Computed values

Formula, Space group, System, Method, Remark, Result, measured
orthorhombic Cs2AgInBr3Cl3, "Cmmm, #65", -, DFT (PBEsol), -, maximum zone-centre phonon frequency ω_max of the modelled cell 291.8 cm⁻¹; energy relative to the ordered Fmm2 structure 36.46 meV per atom, -
pyrite-type RuS2, -, "biaxially strained by +1.5% in the (001) plane, cell otherwise fixed", HSE06@PBE, -, computed VBM–CBM gap 1.7 eV, "RuS2 (pyrite, Pa-3): band gap = 1.25 eV (n-type)"
tetragonal Sr2ZrHfO6, "P4mm, #99", -, MACE-MPA-0 (machine-learned potential), without LO-TO splitting, highest-frequency Γ mode without LO–TO splitting 779 cm⁻¹, -
nitratine (NaNO3), R-3c, -, MACE-MPA-0 (machine-learned potential), -, Voigt–Reuss–Hill shear modulus 13.01 GPa; Young's modulus (Voigt–Reuss–Hill average) 33.30 GPa; elastic stiffness constant C11 50.96 GPa; elastic stiffness constant C12 18.00 GPa; elastic stiffness constant C13 15.33 GPa; elastic stiffness constant C33 33.34 GPa, "shear modulus = 12 GPa (nitratine, single crystal, 298 K, isotropic average), C11 = 54.6 GPa (nitratine, single crystal, 298 K), C12 = 18.9 GPa (nitratine, single crystal, 298 K), C13 = 19.3 GPa (nitratine, single crystal, 298 K), C33 = 32.8 GPa (by ultrasonic pulse echo, on a single crystal)"
trigonal Ga2AlSb3, "P3m1, #156", -, PET-OMat-S (machine-learned potential), -, compression modulus 47 GPa, -
rhombohedral LiScS2, "R3m, #160", -, DFT (PBE), -, formation energy from the elements -1.5 eV atom⁻¹, -
tetragonal TiZrC2, "P4/mmm, #123", constrained to the TiTaC2 lattice, revPBE, -, compression modulus 314 GPa, -
hexagonal WP, "P-6m2, #187", -, DFT (PBE), -, electronic DOS in a window of about ±0.2 eV centered on the Fermi energy 0.395 states/eV per atom; Fermi velocity averaged over the Fermi surface 6.648 10⁵ m/s; Voigt–Reuss–Hill shear modulus 139.8 GPa; Young's modulus (Voigt–Reuss–Hill average) 350.5 GPa; elastic stiffness constant C11 361.8 GPa; elastic stiffness constant C12 132.2 GPa, -